Relaxed structures from a DFT study of Mo on B's site in BN (F-43m)

They can include metastable forms and reference structures, such as a clean host or a free molecule. Learned potentials proposed many of the starting structures, and made any amorphous part.

A periodic cell (B63MoN64, charge -3), relaxed in HSE06 with forces of up to 0.25 eV/Å left:
128
Lattice="-7.2194 0 7.2194 0 7.2194 7.2194 -7.2194 7.2194 0" pbc="T T T"
B -5.367 5.363 0.021
B -7.241 5.45 1.792
B -5.452 7.242 1.797
N -2.715 2.713 2.713
N -4.52 4.518 2.713
N -6.328 6.326 2.728
N -8.129 8.127 2.723
B -3.62 3.619 3.62
B -5.429 5.427 3.617
B -7.225 7.223 3.612
B -9.024 9.022 3.615
B -7.218 10.815 3.597
N -4.52 2.713 4.519
N -6.324 4.518 4.516
N -2.716 4.518 4.519
N -8.128 6.319 4.517
N -4.519 6.323 4.516
N -9.926 8.125 4.513
N -6.32 8.127 4.516
N -8.127 9.924 4.513
B -0.014 5.337 5.345
B -12.551 7.222 5.337
B -5.428 3.617 5.428
B -7.226 5.415 5.415
B -3.618 5.426 5.428
B -9.029 7.22 5.415
B -5.416 7.225 5.415
B -10.832 9.025 5.426
B -7.222 9.028 5.415
B -9.026 10.828 5.426
B -7.254 1.808 5.456
B -1.81 7.251 5.452
N -6.329 2.735 6.327
N -8.129 4.518 6.319
N -4.519 4.518 6.321
N -9.925 6.316 6.316
N -6.322 6.321 6.321
N -2.734 6.327 6.326
N -11.715 8.123 6.315
N -8.125 8.123 6.32
N -4.519 8.127 6.319
N -9.929 9.926 6.319
N -6.317 9.924 6.315
N -8.127 11.709 6.315
B -5.452 1.802 7.248
B -7.227 3.613 7.227
B -9.031 5.415 7.223
B -5.415 5.414 7.228
B -1.798 5.448 7.245
B -10.835 7.221 7.231
B -7.224 7.222 7.225
B -3.613 7.224 7.226
B -9.032 9.03 7.226
B -5.416 9.03 7.223
B -10.832 10.832 7.236
B -7.223 10.832 7.229
N -8.13 2.726 8.129
N -9.926 4.514 8.127
N -6.321 4.518 8.127
N -11.708 6.314 8.128
N -8.125 6.32 8.124
N -4.519 6.319 8.126
N -9.927 8.125 8.125
N -6.322 8.124 8.124
N -2.727 8.128 8.128
N -8.127 9.925 8.126
N -4.515 9.924 8.127
N -11.71 9.951 8.121
N -9.951 11.711 8.121
N -6.315 11.703 8.126
N -13.435 8.294 8.293
N -8.288 13.435 8.286
B -9.025 3.614 9.026
B -10.828 5.425 9.026
B -7.223 5.414 9.03
B -9.032 7.223 9.032
B -5.415 7.221 9.03
B -14.425 9.044 9.045
B -10.836 9.029 9.03
B -7.225 9.03 9.032
B -3.615 9.022 9.025
B -12.629 10.827 9.026
B -9.03 10.836 9.03
B -5.427 10.826 9.025
B -10.828 12.628 9.025
B -9.042 14.422 9.042
N -8.128 4.515 9.925
N -9.93 6.319 9.93
N -6.318 6.316 9.924
N -11.712 8.123 9.949
N -8.127 8.125 9.927
N -4.516 8.126 9.926
N -9.929 9.928 9.927
N -6.321 9.927 9.931
N -11.729 11.728 9.921
N -8.125 11.712 9.949
N -9.951 13.537 9.949
N -13.539 9.951 9.951
B -9.027 5.424 10.833
B -10.834 7.235 10.832
B -7.227 7.223 10.838
B -12.631 9.026 10.829
B -9.031 9.03 10.836
B -5.426 9.025 10.835
B -10.827 10.826 10.829
B -7.236 10.833 10.832
B -12.623 12.62 10.82
B -9.026 12.629 10.828
B -10.816 14.434 10.817
N -8.128 6.315 11.713
N -9.954 8.124 11.707
N -6.316 8.122 11.715
N -11.731 9.923 11.728
N -8.126 9.953 11.707
N -13.541 11.673 11.67
N -9.923 11.729 11.727
N -11.673 13.536 11.671
B -10.829 9.028 12.631
B -12.621 10.82 12.625
B -9.029 10.827 12.631
B -10.819 12.618 12.626
N -13.208 13.2 13.207
N -8.31 8.308 13.426
N -9.956 9.956 13.539
N -11.671 11.672 13.543
Mo -14.232 14.244 14.206
B -9.051 9.049 14.425
B -10.816 10.816 14.435

A periodic cell (B63MoN64, charge -2, net moment 1 μB), relaxed in HSE06:
128
Lattice="-7.2194 0 7.2194 0 7.2194 7.2194 -7.2194 7.2194 0" pbc="T T T"
B -1.808 3.612 1.808
B -3.614 5.419 1.807
B -5.433 7.25 1.821
N -2.716 2.709 2.714
N -4.521 4.514 2.712
N -6.329 6.324 2.724
N -8.129 8.123 2.722
B -5.424 1.801 3.622
B -3.619 3.613 3.619
B -5.428 5.423 3.615
B -1.809 5.419 3.621
B -7.227 7.221 3.612
B -3.617 7.228 3.61
B -9.026 9.02 3.616
B -5.414 9.023 3.611
B -7.217 10.812 3.599
N -4.521 2.707 4.521
N -6.325 4.514 4.516
N -2.714 4.514 4.521
N -8.129 6.315 4.516
N -4.52 6.318 4.516
N -9.93 8.121 4.515
N -6.321 8.123 4.516
N -8.128 9.923 4.515
B -7.27 1.838 5.433
B -5.428 3.613 5.429
B -7.227 5.413 5.417
B -3.619 5.423 5.429
B -9.03 7.216 5.416
B -5.418 7.221 5.417
B -1.84 7.263 5.434
B -10.835 9.02 5.425
B -7.223 9.024 5.416
B -3.615 9.026 5.412
B -9.027 10.827 5.426
B -5.402 10.808 5.405
N -6.333 2.729 6.328
N -8.13 4.515 6.319
N -4.52 4.514 6.322
N -9.927 6.312 6.316
N -6.323 6.317 6.321
N -2.733 6.327 6.328
N -11.73 8.109 6.319
N -8.126 8.119 6.32
N -4.521 8.124 6.319
N -9.93 9.922 6.319
N -6.318 9.921 6.315
N -8.118 11.719 6.318
B -7.23 3.611 7.229
B -9.031 5.412 7.224
B -5.418 5.412 7.227
B -10.838 7.215 7.227
B -7.224 7.218 7.224
B -3.616 7.223 7.229
B -9.031 9.024 7.225
B -5.417 9.025 7.223
B -10.833 10.828 7.233
B -7.222 10.83 7.226
B -3.603 10.816 7.216
B -12.659 9.033 7.258
B -9.033 12.652 7.255
N -8.131 2.721 8.128
N -9.93 4.513 8.127
N -6.322 4.515 8.128
N -11.727 6.314 8.119
N -8.126 6.316 8.124
N -4.521 6.316 8.127
N -9.929 8.119 8.124
N -6.322 8.12 8.124
N -2.725 8.124 8.127
N -11.709 9.949 8.121
N -8.126 9.922 8.124
N -4.518 9.923 8.127
N -9.954 11.704 8.121
N -6.319 11.718 8.118
N -13.419 8.29 8.299
N -8.286 13.413 8.294
B -7.224 5.412 9.031
B -9.031 7.218 9.031
B -5.417 7.217 9.03
B -10.833 9.026 9.028
B -7.224 9.024 9.031
B -3.617 9.02 9.027
B -12.632 10.825 9.026
B -9.032 10.828 9.028
B -5.425 10.826 9.026
B -10.831 12.625 9.025
B -7.255 12.644 9.039
B -9.046 14.417 9.049
B -14.424 9.044 9.051
N -8.128 4.513 9.93
N -9.93 6.315 9.93
N -6.319 6.312 9.927
N -11.712 8.12 9.95
N -8.126 8.119 9.929
N -4.519 8.121 9.93
N -9.93 9.924 9.924
N -6.321 9.922 9.931
N -11.73 11.724 9.919
N -8.125 11.706 9.949
N -9.953 13.533 9.949
N -13.54 9.948 9.951
B -7.225 7.217 10.844
B -9.034 9.027 10.828
B -10.828 10.822 10.826
B -7.234 10.831 10.829
B -12.623 12.615 10.811
B -9.028 12.627 10.83
B -10.817 14.429 10.818
N -8.119 6.316 11.736
N -9.961 8.122 11.699
N -6.322 8.11 11.738
N -11.731 9.918 11.726
N -8.128 9.956 11.698
N -13.533 11.67 11.672
N -9.924 11.725 11.726
N -11.675 13.524 11.673
B -9.032 10.829 12.631
B -14.412 12.548 12.568
B -10.812 12.614 12.625
B -12.553 14.398 12.564
N -13.247 13.234 13.25
N -8.33 8.328 13.392
N -9.963 9.957 13.538
N -11.677 11.672 13.536
Mo -14.309 14.315 14.236
B -9.061 9.056 14.422
B -12.581 12.572 14.421

A periodic cell (B63MoN64, charge -1, net moment 2 μB), relaxed in HSE06 with forces of up to 0.33 eV/Å left:
128
Lattice="-7.2194 0 7.2194 0 7.2194 7.2194 -7.2194 7.2194 0" pbc="T T T"
B -3.61 3.609 0
B -3.614 1.803 1.811
B -5.416 3.604 1.811
B -1.804 3.613 1.811
B -3.606 5.415 1.811
N -2.708 2.707 2.713
N -4.512 4.511 2.714
N -6.32 6.319 2.712
N -8.119 8.118 2.712
B -5.415 1.803 3.628
B -3.611 3.608 3.618
B -5.42 5.419 3.612
B -1.805 5.414 3.628
B -7.22 7.218 3.608
B -3.623 7.225 3.602
B -9.019 9.018 3.612
B -5.415 9.024 3.61
B -7.213 10.815 3.602
N -4.514 2.705 4.523
N -6.318 4.516 4.513
N -2.708 4.512 4.522
N -8.122 6.316 4.513
N -4.517 6.317 4.514
N -9.923 8.12 4.514
N -6.318 8.12 4.513
N -8.122 9.921 4.514
B -9.04 3.628 5.412
B -5.419 3.615 5.424
B -10.81 5.398 5.412
B -7.222 5.416 5.416
B -3.615 5.418 5.424
B -9.023 7.217 5.416
B -5.416 7.22 5.416
B -10.825 9.019 5.424
B -7.218 9.021 5.416
B -3.629 9.038 5.412
B -9.021 10.823 5.423
B -5.401 10.809 5.412
N -6.329 2.722 6.323
N -8.126 4.518 6.318
N -4.516 4.516 6.319
N -9.921 6.313 6.318
N -6.319 6.318 6.319
N -2.722 6.328 6.323
N -11.718 8.109 6.323
N -8.12 8.119 6.32
N -4.519 8.124 6.318
N -9.924 9.922 6.319
N -6.314 9.919 6.318
N -8.111 11.714 6.322
B -7.226 3.615 7.228
B -9.025 5.413 7.226
B -5.416 5.415 7.226
B -10.825 7.213 7.228
B -7.22 7.218 7.225
B -3.615 7.224 7.228
B -9.024 9.022 7.225
B -5.415 9.023 7.226
B -10.83 10.829 7.226
B -7.214 10.822 7.228
B -12.62 9.038 7.259
B -9.038 12.618 7.258
N -8.127 2.721 8.122
N -9.924 4.514 8.13
N -6.32 4.517 8.127
N -11.718 6.312 8.122
N -8.121 6.317 8.127
N -4.518 6.319 8.127
N -9.921 8.119 8.126
N -6.319 8.12 8.127
N -2.721 8.125 8.122
N -8.12 9.919 8.127
N -4.515 9.923 8.129
N -11.705 9.952 8.122
N -9.953 11.705 8.121
N -6.313 11.715 8.123
N -13.402 8.258 8.274
N -8.255 13.4 8.271
B -7.221 5.415 9.033
B -12.625 7.239 9.042
B -9.024 7.217 9.034
B -5.417 7.22 9.033
B -14.418 9.034 9.043
B -10.827 9.026 9.026
B -7.218 9.022 9.034
B -12.632 10.831 9.026
B -9.027 10.825 9.026
B -10.832 12.63 9.026
B -7.241 12.623 9.042
B -9.033 14.416 9.041
N -8.124 4.516 9.935
N -9.923 6.315 9.935
N -6.319 6.317 9.934
N -11.712 8.121 9.944
N -8.121 8.12 9.934
N -4.517 8.121 9.934
N -13.536 9.945 9.944
N -9.93 9.928 9.921
N -6.316 9.921 9.935
N -11.729 11.728 9.921
N -8.122 11.711 9.943
N -9.947 13.535 9.943
B -9.036 9.035 10.815
B -10.83 10.828 10.825
B -7.227 10.842 10.821
B -12.624 12.621 10.815
B -9.025 12.632 10.829
B -10.816 14.431 10.821
B -7.219 7.219 10.852
N -9.976 8.131 11.686
N -11.734 9.924 11.723
N -8.133 9.976 11.685
N -13.527 11.681 11.686
N -9.925 11.733 11.723
N -11.682 13.524 11.686
N -8.113 6.326 11.76
N -6.326 8.112 11.762
B -9.107 7.271 12.597
B -7.273 9.108 12.597
B -14.387 12.549 12.598
B -12.552 14.383 12.598
N -8.389 8.39 13.329
N -13.272 13.266 13.331
N -9.979 9.977 13.537
N -11.681 11.679 13.537
Mo -7.224 7.214 14.188
B -9.081 9.081 14.426
B -12.578 12.575 14.427

A periodic cell (B63MoN64, charge -1), relaxed in HSE06 with forces of up to 0.15 eV/Å left:
128
Lattice="-7.2194 0 7.2194 0 7.2194 7.2194 -7.2194 7.2194 0" pbc="T T T"
B -1.803 3.606 1.802
B -3.613 5.415 1.802
N -2.706 2.705 2.708
N -4.514 4.513 2.709
N -6.322 6.32 2.718
N -8.118 8.117 2.717
B -5.416 1.803 3.617
B -3.61 3.608 3.613
B -5.419 5.418 3.614
B -1.805 5.414 3.617
B -7.22 7.219 3.612
B -9.02 9.019 3.614
N -4.513 2.706 4.518
N -6.318 4.512 4.513
N -2.707 4.511 4.518
N -8.124 6.314 4.515
N -4.514 6.316 4.513
N -9.926 8.12 4.513
N -6.315 8.123 4.516
N -8.122 9.925 4.513
B -5.419 3.61 5.423
B -7.221 5.413 5.417
B -3.612 5.417 5.423
B -9.025 7.218 5.417
B -5.414 7.219 5.417
B -10.828 9.019 5.423
B -7.219 9.024 5.417
B -9.021 10.827 5.423
N -6.326 2.713 6.323
N -8.125 4.512 6.316
N -4.515 4.513 6.317
N -9.926 6.314 6.316
N -6.318 6.317 6.318
N -2.716 6.324 6.324
N -11.724 8.113 6.323
N -8.121 8.12 6.319
N -4.514 8.123 6.316
N -9.925 9.924 6.317
N -6.315 9.924 6.316
N -8.114 11.723 6.324
B -7.22 3.605 7.224
B -9.025 5.413 7.22
B -5.414 5.413 7.223
B -10.833 7.219 7.224
B -7.22 7.218 7.222
B -3.607 7.219 7.224
B -9.025 9.024 7.222
B -5.414 9.024 7.22
B -10.83 10.828 7.227
B -7.22 10.832 7.224
B -12.619 9.039 7.264
B -9.04 12.617 7.264
N -8.12 2.705 8.117
N -9.928 4.511 8.12
N -6.318 4.514 8.125
N -11.733 6.319 8.117
N -8.122 6.316 8.122
N -4.516 6.316 8.125
N -9.924 8.121 8.125
N -6.318 8.121 8.122
N -2.706 8.119 8.117
N -8.122 9.922 8.125
N -4.512 9.926 8.12
N -11.703 9.955 8.121
N -9.957 11.701 8.121
N -6.32 11.732 8.117
N -13.376 8.282 8.31
N -8.283 13.374 8.311
B -7.221 5.413 9.028
B -9.025 7.217 9.029
B -5.415 7.22 9.029
B -10.825 9.03 9.027
B -7.219 9.024 9.029
B -3.608 9.022 9.022
B -12.628 10.833 9.028
B -9.031 10.824 9.027
B -5.416 10.831 9.022
B -10.834 12.627 9.027
B -12.612 7.254 9.067
B -14.403 9.046 9.068
B -7.256 12.609 9.068
B -9.047 14.403 9.068
N -8.125 4.511 9.926
N -9.928 6.313 9.926
N -6.318 6.316 9.927
N -8.122 8.12 9.927
N -4.512 8.124 9.926
N -9.928 9.928 9.92
N -6.315 9.927 9.926
N -11.73 11.729 9.921
N -11.702 8.124 9.954
N -13.533 9.956 9.954
N -8.125 11.7 9.955
N -9.957 13.532 9.954
B -10.836 7.224 10.824
B -7.219 7.219 10.845
B -12.63 9.028 10.834
B -9.035 9.033 10.813
B -14.433 10.822 10.823
B -10.829 10.828 10.823
B -7.226 10.834 10.824
B -12.624 12.623 10.813
B -9.029 12.629 10.834
B -10.824 14.432 10.824
N -8.117 6.321 11.743
N -9.97 8.127 11.685
N -6.322 8.116 11.743
N -11.732 9.926 11.725
N -8.128 9.968 11.686
N -13.531 11.688 11.685
N -9.927 11.731 11.725
N -11.69 13.53 11.686
B -9.089 7.267 12.599
B -10.844 9.031 12.624
B -7.269 9.088 12.599
B -12.627 10.814 12.624
B -9.033 10.843 12.624
B -14.389 12.568 12.599
B -10.815 12.625 12.624
B -12.57 14.389 12.6
N -8.344 8.344 13.326
N -13.315 13.313 13.327
N -9.966 9.964 13.528
N -11.693 11.692 13.528
Mo -7.223 7.215 14.321
B -9.078 9.077 14.399
B -10.829 10.828 14.428
B -12.581 12.58 14.399

A periodic cell (B63MoN64, charge +3), relaxed in DD-RSH-CAM with forces of up to 0.32 eV/Å left:
128
Lattice="-7.2194 0 7.2194 0 7.2194 7.2194 -7.2194 7.2194 0" pbc="T T T"
B -1.886 1.883 0.04
B -3.61 3.609 0.014
B -5.336 5.335 0.04
Mo -7.222 7.216 0.043
B -3.627 1.817 1.82
B -5.402 3.592 1.82
B -1.819 3.625 1.82
B -3.593 5.4 1.82
B -1.89 0.028 1.885
B -0.03 1.889 1.887
B -7.191 5.33 1.886
B -5.33 7.189 1.886
N -2.71 2.709 2.708
N -4.51 4.508 2.708
N -6.316 6.314 2.71
N -8.123 8.122 2.71
B -3.611 0.01 3.611
B -5.401 1.817 3.592
B -1.819 1.818 3.625
B -7.209 3.607 3.611
B -3.61 3.609 3.611
B -0.012 3.61 3.611
B -9.026 5.413 3.63
B -5.401 5.4 3.625
B -1.819 5.4 3.592
B -7.22 7.218 3.632
B -3.609 7.208 3.611
B -5.414 9.024 3.63
N -4.509 2.709 4.506
N -6.315 4.512 4.51
N -2.711 4.508 4.506
N -8.121 6.317 4.512
N -4.514 6.313 4.51
N -9.926 8.124 4.51
N -6.318 8.12 4.512
N -8.125 9.925 4.51
B -5.338 0.037 5.334
B -7.182 1.88 5.334
B -0.039 5.338 5.334
B -1.882 7.181 5.334
B -3.594 1.818 5.401
B -9.023 3.625 5.415
B -5.401 3.624 5.401
B -1.82 3.593 5.401
B -10.813 5.416 5.415
B -7.216 5.418 5.418
B -3.627 5.399 5.401
B -9.02 7.222 5.418
B -5.42 7.214 5.418
B -7.224 9.019 5.418
B -3.627 9.021 5.415
B -5.417 10.812 5.415
N -6.312 2.716 6.31
N -8.121 4.513 6.316
N -4.514 4.511 6.311
N -9.925 6.317 6.315
N -6.318 6.316 6.314
N -2.719 6.311 6.309
N -11.721 8.126 6.309
N -8.122 8.121 6.314
N -4.515 8.119 6.316
N -9.926 9.925 6.311
N -6.319 9.924 6.316
N -8.127 11.721 6.309
B -5.332 1.885 7.188
B -7.218 3.631 7.217
B -3.61 3.609 7.209
B -1.888 5.332 7.187
B -9.02 5.419 7.222
B -5.419 5.418 7.215
B -10.806 7.22 7.217
B -7.22 7.218 7.218
B -3.633 7.216 7.217
B -9.021 9.019 7.215
B -5.42 9.018 7.222
B -7.222 10.806 7.217
N -8.125 2.714 8.123
N -9.927 4.511 8.122
N -6.318 4.513 8.118
N -11.723 6.313 8.124
N -8.122 6.316 8.119
N -4.515 6.316 8.118
N -9.925 8.121 8.118
N -6.318 8.121 8.119
N -2.717 8.124 8.124
N -11.709 9.948 8.122
N -8.122 9.923 8.118
N -4.513 9.925 8.123
N -9.949 11.708 8.122
N -6.315 11.723 8.124
N -13.386 8.267 8.247
N -8.271 13.39 8.245
B -5.413 3.629 9.025
B -7.223 5.418 9.019
B -3.63 5.412 9.025
B -9.02 7.215 9.019
B -5.42 7.222 9.019
B -10.809 9.025 9.025
B -7.216 9.019 9.019
B -9.026 10.809 9.025
N -8.125 4.511 9.923
N -9.927 6.313 9.923
N -6.318 6.317 9.921
N -11.711 8.123 9.946
N -8.121 8.12 9.921
N -4.513 8.124 9.923
N -13.535 9.946 9.945
N -9.925 9.925 9.926
N -6.314 9.925 9.923
N -11.733 11.732 9.926
N -8.124 11.71 9.945
N -9.948 13.534 9.945
B -5.416 5.415 10.812
B -7.22 7.218 10.804
B -9.024 9.022 10.812
B -10.829 10.828 10.83
N -8.129 6.309 11.715
N -9.943 8.12 11.713
N -6.311 8.127 11.715
N -11.732 9.926 11.733
N -8.121 9.941 11.713
N -13.538 11.715 11.714
N -9.927 11.73 11.733
N -11.716 13.536 11.713
N -8.23 8.223 13.401
N -13.43 13.433 13.402
N -9.94 9.939 13.535
N -11.719 11.717 13.535

A periodic cell (B63MoN64, charge +2, net moment 1 μB), relaxed in DD-RSH-CAM with forces of up to 0.17 eV/Å left:
128
Lattice="-7.2194 0 7.2194 0 7.2194 7.2194 -7.2194 7.2194 0" pbc="T T T"
B -1.864 1.861 0.012
B -3.61 3.609 0.006
B -5.356 5.357 0.012
Mo -7.218 7.219 0.036
B -3.619 1.813 1.813
B -5.407 3.601 1.813
B -1.814 3.617 1.813
B -3.601 5.405 1.813
B -7.218 5.344 1.881
B -9.097 7.22 1.881
B -5.343 7.217 1.881
B -7.221 9.092 1.88
N -2.709 2.707 2.706
N -4.511 4.51 2.706
N -6.316 6.315 2.716
N -8.123 8.122 2.716
B -3.612 0.004 3.611
B -5.405 1.814 3.593
B -1.815 1.814 3.623
B -7.215 3.607 3.611
B -3.61 3.609 3.61
B -0.006 3.61 3.611
B -9.029 5.41 3.631
B -5.405 5.404 3.624
B -1.815 5.404 3.593
B -7.22 7.218 3.63
B -3.609 7.213 3.611
B -5.411 9.027 3.631
N -4.511 2.708 4.507
N -6.315 4.51 4.512
N -2.71 4.509 4.507
N -8.123 6.316 4.516
N -4.512 6.313 4.512
N -9.928 8.124 4.512
N -6.317 8.121 4.516
N -8.125 9.927 4.512
B -1.868 7.207 5.338
B -3.601 1.814 5.407
B -9.023 3.621 5.412
B -5.406 3.617 5.407
B -1.815 3.601 5.407
B -10.817 5.415 5.412
B -7.216 5.415 5.419
B -3.619 5.404 5.407
B -9.023 7.222 5.419
B -5.417 7.214 5.419
B -7.224 9.022 5.419
B -3.623 9.022 5.412
B -5.416 10.816 5.412
N -6.318 2.706 6.314
N -8.121 4.511 6.316
N -4.513 4.51 6.313
N -9.927 6.317 6.316
N -6.317 6.315 6.316
N -2.71 6.315 6.313
N -11.729 8.122 6.313
N -8.123 8.121 6.316
N -4.513 8.12 6.315
N -9.927 9.927 6.313
N -6.318 9.926 6.316
N -8.122 11.731 6.314
B -5.351 1.866 7.213
B -7.218 3.62 7.218
B -3.61 3.609 7.216
B -9.022 5.416 7.221
B -5.417 5.415 7.216
B -1.869 5.351 7.213
B -10.816 7.22 7.218
B -7.22 7.219 7.219
B -3.623 7.216 7.218
B -9.023 9.022 7.216
B -5.418 9.021 7.221
B -7.222 10.817 7.218
N -8.118 2.704 8.119
N -9.928 4.51 8.12
N -6.317 4.511 8.119
N -11.731 6.318 8.12
N -8.122 6.315 8.118
N -4.513 6.316 8.119
N -9.927 8.121 8.119
N -6.317 8.121 8.118
N -2.709 8.118 8.12
N -11.71 9.947 8.123
N -8.123 9.926 8.118
N -4.512 9.927 8.12
N -9.949 11.709 8.124
N -6.321 11.733 8.119
N -13.382 8.267 8.292
N -8.279 13.388 8.293
B -5.413 3.624 9.028
B -7.223 5.415 9.019
B -3.627 5.412 9.029
B -9.023 7.215 9.019
B -5.417 7.222 9.019
B -10.813 9.025 9.029
B -7.217 9.022 9.019
B -9.027 10.813 9.028
N -8.125 4.508 9.92
N -9.929 6.313 9.92
N -6.317 6.316 9.918
N -8.123 8.121 9.918
N -4.511 8.124 9.92
N -9.927 9.926 9.925
N -6.315 9.929 9.92
N -11.733 11.73 9.924
N -11.704 8.123 9.955
N -13.535 9.951 9.954
N -8.125 11.705 9.954
N -9.955 13.533 9.955
B -5.413 5.412 10.811
B -7.22 7.218 10.805
B -9.027 9.025 10.811
B -10.83 10.828 10.831
N -8.128 6.31 11.709
N -9.949 8.121 11.704
N -6.312 8.127 11.709
N -11.731 9.927 11.734
N -8.122 9.947 11.705
N -13.537 11.71 11.705
N -9.928 11.729 11.734
N -11.71 13.536 11.704
B -7.231 5.353 12.558
B -5.352 7.23 12.558
B -7.209 9.085 12.558
N -8.241 8.233 13.357
N -13.418 13.424 13.357
N -9.941 9.939 13.533
N -11.718 11.718 13.533

A periodic cell (B63MoN64, charge +1, net moment 2 μB), relaxed in DD-RSH-CAM with forces of up to 0.10 eV/Å left:
128
Lattice="-7.2194 0 7.2194 0 7.2194 7.2194 -7.2194 7.2194 0" pbc="T T T"
Mo -7.22 7.218 0.024
B -3.616 1.808 1.809
B -5.411 3.603 1.809
B -1.809 3.615 1.809
B -3.604 5.41 1.809
N -2.708 2.707 2.705
N -4.513 4.511 2.705
N -6.321 6.319 2.705
N -8.119 8.118 2.705
B -5.411 1.808 3.603
B -1.81 1.809 3.615
B -3.61 3.609 3.61
B 0 3.61 3.611
B -9.03 5.408 3.625
B -5.41 5.409 3.615
B -1.809 5.41 3.603
B -7.22 7.218 3.618
B -3.609 7.219 3.611
B -5.41 9.028 3.625
N -4.512 2.707 4.509
N -6.316 4.511 4.51
N -2.708 4.511 4.509
N -8.123 6.315 4.511
N -4.513 6.315 4.51
N -9.927 8.122 4.51
N -6.317 8.121 4.511
N -8.124 9.925 4.51
B -3.604 1.808 5.41
B -9.029 3.622 5.411
B -5.411 3.615 5.41
B -1.81 3.603 5.41
B -10.816 5.409 5.41
B -7.218 5.415 5.416
B -3.616 5.409 5.41
B -9.023 7.221 5.416
B -5.417 7.216 5.416
B -7.222 9.022 5.416
B -3.624 9.028 5.41
B -5.411 10.815 5.41
N -6.319 2.708 6.316
N -8.123 4.513 6.314
N -4.513 4.511 6.313
N -9.925 6.316 6.314
N -6.318 6.316 6.315
N -2.71 6.317 6.317
N -11.73 8.119 6.316
N -8.122 8.121 6.315
N -4.514 8.121 6.314
N -9.927 9.925 6.313
N -6.317 9.924 6.314
N -8.121 11.728 6.316
B -7.219 3.618 7.219
B -3.61 3.609 7.219
B -9.023 5.415 7.221
B -5.417 5.415 7.217
B -10.82 7.219 7.219
B -7.22 7.218 7.219
B -3.619 7.217 7.219
B -9.023 9.022 7.217
B -5.417 9.021 7.221
B -12.574 9.083 7.233
B -7.221 10.819 7.219
B -3.61 10.828 7.219
B -9.084 12.573 7.233
N -8.119 2.708 8.117
N -9.927 4.511 8.12
N -6.316 4.513 8.12
N -11.73 6.319 8.117
N -8.122 6.316 8.119
N -4.514 6.315 8.12
N -9.925 8.122 8.12
N -6.318 8.121 8.119
N -2.71 8.118 8.117
N -8.123 9.924 8.12
N -4.513 9.926 8.12
N -11.702 9.956 8.124
N -9.957 11.701 8.124
N -6.32 11.728 8.117
N -13.362 8.295 8.289
N -8.297 13.361 8.289
B -5.41 3.624 9.03
B -7.222 5.415 9.022
B -3.626 5.408 9.03
B -9.023 7.217 9.022
B -5.417 7.22 9.022
B -10.814 9.028 9.03
B -7.218 9.022 9.022
B -9.03 10.813 9.03
B -12.572 7.236 9.083
B -14.421 9.086 9.084
B -7.238 12.57 9.084
B -9.087 14.42 9.083
N -8.123 4.511 9.924
N -9.927 6.315 9.924
N -6.317 6.315 9.922
N -8.123 8.121 9.922
N -4.513 8.122 9.924
N -9.927 9.925 9.926
N -6.316 9.926 9.924
N -11.732 11.731 9.926
N -11.702 8.124 9.955
N -13.534 9.956 9.955
N -8.125 11.7 9.955
N -9.958 13.532 9.955
B -5.411 5.409 10.816
B -7.22 7.218 10.819
B -3.611 7.218 10.83
B -9.029 9.027 10.816
B -10.829 10.828 10.83
B -7.22 10.827 10.83
N -8.121 6.317 11.725
N -9.954 8.123 11.703
N -6.319 8.12 11.725
N -11.732 9.926 11.731
N -8.125 9.952 11.703
N -13.534 11.704 11.703
N -9.927 11.73 11.731
N -11.705 13.533 11.702
B -9.079 7.234 12.576
B -7.237 9.078 12.576
B -14.423 12.578 12.576
B -12.58 14.422 12.576
N -8.283 8.281 13.369
N -13.376 13.375 13.369
N -9.954 9.953 13.533
N -11.705 11.703 13.533
B -9.082 9.08 14.418
B -12.577 12.576 14.418
